Computed values

According to r²SCAN, SrCuF4 in I4/mcm has a volume per atom of 14 Å³ per atom. When it is measured, the volume is 14.16 Å³/atom (diffraction). At the r²SCAN+U level, the (010) facet of Ni<sub>3</sub>Mo<sub>2</sub>O<sub>8</sub>(SeO<sub>3</sub>) in P-1, no. 2 (top layer a half-occupied layer of O, then Se, from the bulk band edges) shows an electron affinity χ of 4.9 eV. According to r²SCAN, substitutional carbon on the nitrogen site in sinoite (disilicon dinitride oxide) has a charge-state transition level (+/0) referenced to the VBM of -0.35 eV and a charge-state transition level (0/−) referenced to the VBM of 2.07 eV. According to r²SCAN with HSE06 band edges, a tin antisite on the zinc site in Zn<sub>2</sub>SnSiAs<sub>4</sub> in I-4, no. 82 (Wyckoff site 2a, x = 0, y = 0, z = 0) has a number of unpaired electrons in the +2 charge state of 0.00, a number of unpaired electrons in the +1 charge state of 1 and a number of unpaired electrons in the 0 charge state of 0.00. According to r²SCAN with HSE06 band edges, interstitial Hg in HgRh2Se4 in Fd-3m (in the growth that favours it most) has a defect formation energy ΔH<sub>D</sub>,q (q = +1, E<sub>F</sub> = E<sub>V</sub>) of 1.51 eV, a defect formation energy ΔH<sub>D</sub>,q (q = 0, E<sub>F</sub> = E<sub>V</sub>) of 2.10 eV, a defect formation energy ΔH<sub>D</sub>,q (q = -1, E<sub>F</sub> = E<sub>V</sub>) of 3.38 eV and a defect formation energy ΔH<sub>D</sub>,q (q = -2, E<sub>F</sub> = E<sub>V</sub>) of 4.80 eV. At the r²SCAN level, In<sub>i</sub> diffusion in zinc oxide (ZnO) in P6<sub>3</sub>mc, no. 186 (wurtzite, charge state +3) (remark: r2SCAN's barrier changed by +0.34 eV from the smaller supercell to the larger, so it may not be converged in the cell's size) shows a migration barrier in the (0 0 1) plane of 1.35 eV and an upper bound on the 3D migration barrier of 1.73 eV. According to r²SCAN+rVV10 with HSE06 band edges, substitutional carbon on the antimony site in Ca<sub>5</sub>Ga<sub>2</sub>Sb<sub>6</sub> in Pbam, no. 55 (4g (0.16, 0.82, 0), in the defect's most favourable growth limit) has a defect formation enthalpy with the Fermi energy at midgap of 3.23 eV. At the r²SCAN+U level, the (111) facet of titanium borate (TiBO<sub>3</sub>) in C2/c, no. 15 (top layer O, then TiBO) shows a mean of the two principal surface stresses (tension positive) of 0.8 N/m. According to r²SCAN+rVV10 with HSE06 band edges, a tin antisite on the barium site in Ba<sub>5</sub>SnTe<sub>6</sub> in C2/m, no. 12 (4g (0, 0.33, 0)) (remark: further charges may be stable) has a number of unpaired electrons in the +1 charge state of 1 and a number of unpaired electrons in the 0 charge state of 0.00. At the r²SCAN level, a dilute Si solute in Pd<sub>3</sub>B in Pnma, no. 62 (remark: it replaces B) shows a heat of solution ΔH<sub>sol</sub> at the solubility limit of 0.42 eV and a ΔV of 7.2 Å³ per solute atom. According to HSE06, substitutional magnesium on the hafnium site complexed with substitutional lutetium on the hafnium site in monoclinic hafnium oxide in P2<sub>1</sub>/c, no. 14 (remark: the host may rearrange around Lu_Hf–Mg_Hf(+2); shallow levels aren't counted) has a highest charge state in which the defect is stable of 2 e. At the r²SCAN+rVV10 with HSE06 band edges level, substitutional arsenic on the selenium site in indium(III) selenide (In<sub>2</sub>Se<sub>3</sub>) in Cc, no. 9 (Wyckoff site 4a, x = 0.18, y = 0.08, z = 0.39) shows a charge-state transition level (0/−) referenced to the VBM of 0.36 eV and a charge-state transition level (0/−) under the CBM of 1.12 eV.